First-principles data

r2SCAN gives Zr2Ti3Ge4 in P21/c a bulk modulus of 141 GPa.

r2SCAN gives YAuO in #129 a bulk modulus of 98 GPa.

r²SCAN+U gives cubic perovskite BaVO3 a bulk modulus of 179 GPa.

r²SCAN+rVV10 gives scandium sesquitelluride in #15 a bulk modulus of 44 GPa.

r2SCAN gives LiSr2(CN2)Br3 in #227 a bulk modulus of 41 GPa.

r2SCAN predicts that θ-aluminium trifluoride has a bulk modulus of 118 GPa. In the lab, AlF3 (R-3c) shows a bulk modulus of 53.06 GPa (powder, 295 K, diamond-anvil X-ray diffraction).

r²SCAN+rVV10 predicts that C18H12Dy2O14 in #2 has a bulk modulus of 35 GPa.

r²SCAN+rVV10 gives YCl3·6H2O in P2/c a bulk modulus of 28 GPa.

r²SCAN+rVV10 gives layered double perovskite Cs4CdSb2Cl12 a bulk modulus of 19 GPa.

r²SCAN+U predicts that Bi2FeO6 in P42/mnm has a bulk modulus of 156 GPa.

r2SCAN gives BaLaPd2Ga2 in P-3m1 a bulk modulus of 61 GPa.

r2SCAN predicts that Zr3Ru4Ga in #166 has a bulk modulus of 200 GPa.

r2SCAN predicts that tau-boride Sc2Ni21B6 has a bulk modulus of 230 GPa.

r2SCAN gives Mn3AlB4 in Pmmm a bulk modulus of 152 GPa.

r2SCAN gives TiNbMo in P3m1 a bulk modulus of 179 GPa.

r2SCAN predicts that delta′-LiAl3 has a bulk modulus of 70 GPa.

r2SCAN predicts that Hf3CN2 in Immm has a bulk modulus of 269 GPa.

r²SCAN+rVV10 gives Ba2SrSnN in #123 a bulk modulus of 40 GPa.

r²SCAN+U gives Bi2ZnFeO6 in #146 a bulk modulus of 118 GPa.

r²SCAN+U gives FeGaRuO6 in P-31c a bulk modulus of 192 GPa.

r²SCAN+rVV10 predicts that C12H8CdN8 in C2/c has a bulk modulus of 17 GPa.

r2SCAN predicts that YScS2 in #166 has a bulk modulus of 102 GPa.

r2SCAN predicts that Ca4Mg3Ag in P4/mmm has a bulk modulus of 29 GPa.

r2SCAN gives Ir2InB in #44 a bulk modulus of 224 GPa.

r2SCAN predicts that Ti8CoPd3 in P4/mmm has a bulk modulus of 149 GPa.

r2SCAN gives SrCuF6 in #166 a bulk modulus of 67 GPa.

r2SCAN gives Sr2Y2Si2O in #139 a bulk modulus of 61 GPa.

r2SCAN predicts that Ca4Pd3 in #166 has a bulk modulus of 46 GPa.

r²SCAN+rVV10 predicts that SrBiSe3 in #12 has a bulk modulus of 34 GPa.

r2SCAN predicts that Mo6Fe11C5 in #12 has a bulk modulus of 210 GPa.

r2SCAN predicts that Sc6Te2S in #12 has a bulk modulus of 77 GPa.

r2SCAN gives LaPt5Ge2 in Immm a bulk modulus of 174 GPa.